First-principles data

At the PET-OMAD-S (machine-learned potential) level, FeB-type TiSi (Pnma) shows a volume of 14.5 A^3/atom.

According to DFT-PBE, Al₇P₄As₃ (R3m) has an a of 3.961 Å and a unit-cell edge length c of 67.92 Å.

According to DFT (LDA), the (110) surface of chalcopyrite AgGaS2 (I-42d) (8.0 Å film) has an electron affinity χ of 4.51 eV.

According to WC, a neutral H interstitial in SnGe4 (C2/m) (30-atom cell, Ge-rich) (remark: doubtful: it includes the strain energy of another functional's geometry) has a formation energy E_f of 1.35 eV.

According to HSE06@PBE, a 2D sheet of SnO (Pmn2₁) (1 layer) has an electron affinity χ of 2.62 eV. Experimentally, SnO (P4/nmm) has an electron affinity of 3.8 eV (printed film about 4 nm thick, UPS).

At the optB88-vdW level, beta-Li₃Sb (110) (13.9 Å film) (remark: doubtful: it includes the strain energy of another functional's geometry) shows a surface energy σ of 0.65 J/m2.

At the DFT (LDA) level, a 2D sheet of rhombohedral GeSe (1 layer) shows a harmonic mean of the directional hole effective masses of 2.588 m_0.

At the DFT-PBE level, a 2D sheet of AlGa₅Se₆ shows an a of 6.603 Å and a thickness between the outermost atoms of 4.847 Å.

According to DFT-r2SCAN, a 2D sheet of Hf₂TiS₆ (C2/m) (1 layer) has an ionization energy of 6.46 eV.

At the DFT (LDA) level, the neutral C vacancy (VC) in Ca₂Si₃C (R32) (24-atom cell) shows a density of states within about 0.4 eV of the Fermi energy of 0.302 states/eV per atom.

At the DFT-PBEsol level, a slab cut parallel to the (010) plane of MgZnO₂ (about 11 Å thick ({10-10} on the underlying hexagonal axes), with Cu for the outermost Mg) shows a total magnetic moment per atom of 0.08 μ_B/atom.

According to PET-OMat-S+D3(BJ) (machine-learned potential), CaBe₂As₂ (112̄0) (P3̄m1) (11.4 Å film) has a surface energy σ of 1.00 J/m2.

At the PBE0@PBE level, La₂YLuO₆ (Cm) shows a calculated band-gap energy of 6.71 eV.

According to revTPSS, MgCdZn₂O₄ (010) (Amm2) (12.0 Å film) has a workfunction of 5.25 eV.

According to HSE06@PBE, Li₄SiGe₃O₁₀ (P1) has a calculated band-gap energy of 5.76 eV.

According to DFT-PBE, B2NP (R3m) has a volume of 8.9 A^3/atom.

At the GFN1-xTB (tight binding) level, Al₃GaP₂As₂ (R3m) shows a highest Gamma-point phonon wavenumber of the calculated cell of 426.9 cm-1.

According to DFT-PBE, the (001) surface of HfSiO4 (P21/c) (5.0 Å film) has an average nearest-neighbor distance ⟨dNN⟩ of 1.782 Å, a distance between the top and bottom atomic planes of the slab of 3.867 Å and a separation of the closest pair of atoms of 1.686 Å.

At the DFT-PBE level, a sheet of Sb2SeTe2 (under +1.2% of biaxial strain in its plane) shows an electron affinity χ of 4.57 eV.

At the PBE0@PBE level, ferroelectric NaNO₂ (010) (13.6 Å film) shows an electron affinity χ of 3.32 eV.

According to r2SCAN+rVV10, Cs2SiF6 (Fm-3m) has a ΔHf of -3.48 eV/atom. When it is measured, the formation enthalpy is -2801 kJ/mol (298 K).

At the r2SCAN+D3(BJ)-ATM+SOC level, NaLiNb₂Br₁₂ (Pc) shows a calculated minimum direct band gap of 1.607 eV.

According to DFT-r2SCAN, ScInN₂ (110) (P4/mmm) (9.1 Å film) has an electron affinity χ of 3.45 eV.

According to CHGNet 0.3.0 (machine-learned potential), HfN (101̄0) (P6₃/mmc) (10.8 Å film) has a surface energy σ of 1.03 J/m2.

According to DFT-PBEsol, Si₂GeO₆ (C2) has an average electron effective mass of 0.52 m_0.

At the DFT-PBEsol level, a 2D sheet of Sc₂InAl₃S₃Te₆ (remark: doubtful: it includes the strain energy of another functional's geometry) shows a mixing enthalpy ΔH_mix with respect to InAlSTe₂ and ScAlSTe₂ in the same 2D structure of 3.165 meV/atom.

According to LAK, zinc-blende InSb (110) (9.2 Å film) has a calculated band-gap energy of 1.06 eV. Measurements on bulk InSb (sphalerite, F-43m) find a band gap of 0.18 eV (at Γ).

At the DFT-PBEsol level, LiNbO3-type MgSiO₃ (remark: without LO-TO splitting) shows a maximum zone-center phonon frequency (no LO-TO splitting) of 832 cm-1. Experimentally, MgSiO3 (R-3) has a highest zone-centre phonon of 802 cm⁻¹ (powder, 293 K, Raman spectroscopy).

At the DFT-PBEsol level, Co₂Ni₂Cu (001) (Immm) (12.4 Å film) shows a workfunction of 4.57 eV.

According to revTPSS, a neutral Ga-on-Se antisite in a sheet of Ga2SeS (32-atom cell, from the pure elements) (remark: doubtful: it includes the strain energy of another functional's geometry) has a formation energy E_f of 3.37 eV.

At the DFT (LDA) level, TiMo₅ (101) (P4/mmm) (6.0 Å film) (remark: doubtful: it includes the strain energy of another functional's geometry) shows a surface energy σ of 3.67 J/m2.

According to rev-vdW-DF2, SnGeSeTe (R3m) has a calculated minimum direct band gap of 0.403 eV.